Simulation summary

Q: What does PBEsol give for In5AlP6 in Cm?
A: The mh* (harmonic average over directions) is 0.166 m₀.

Q: What does PBE give for Ba2ZrSnO6 in P4/mmm?
A: The mh* (harmonic average over directions) is 1.257 m₀.

Task: estimate the PBEsol result for Ge3SnO8 in Immm.
Answer: mh* (harmonic average over directions) 1.311 m₀

Q: What does PBE give for berlinite AlPO4 in P3121 (+2% biaxial strain in the (0001) plane, other dimensions held) (remark: doubtful)?
A: The mh* (harmonic average over directions) is 3.943 m₀.

Q: What does r2SCAN give for Zr2HfO6 in P-3m1 (at 10 GPa)?
A: The mh* (harmonic average over directions) is 0.703 m₀.

Task: estimate the PBE result for LiScO2 in P-6m2 (remark: doubtful).
Answer: mh* (harmonic average over directions) 0.774 m₀

Task: estimate the r2SCAN result for CuMnO2 in P-1 (at 1.5 GPa).
Answer: mh* (harmonic average over directions) 2.054 m₀ and maximum local spin moment 3.690 μB
Measurements on CuMnO2 (triclinic, magnetically ordered, P-1) at ambient pressure find an ordered moment of 3.05 μB (powder, for Mn, earlier neutron diffraction).

Task: estimate the SCAN result for NaCl-type SrTe (+3% equibiaxial strain in (001)).
Answer: mh* (harmonic average over directions) 0.397 m₀, strain energy 16.90 meV atom⁻¹ and half-trace of the in-plane stress tensor (compression negative) 2.244 GPa

Task: estimate the PBEsol result for W2MoO9 in P-3m1 (+1.2% equibiaxial strain in (11-20)) (remark: doubtful).
Answer: mh* (harmonic average over directions) 1.768 m₀

Q: What does LDA give for GaAl2BN4 in Pm?
A: The mh* (harmonic average over directions) is 0.714 m₀.

Task: estimate the LDA result for Cd3ZnSe2Te2 in Cm.
Answer: mh* (harmonic average over directions) 0.116 m₀

Q: What does PBEsol give for YLuO3 in P21/m?
A: The mh* (harmonic average over directions) is 0.814 m₀, the arithmetic mean of the Voigt and Reuss shear moduli is 49.33 GPa, the E_Hill is 134.1 GPa, the ν (Hill average) is 0.359 and the polycrystalline longitudinal sound velocity is 5.247 km/s.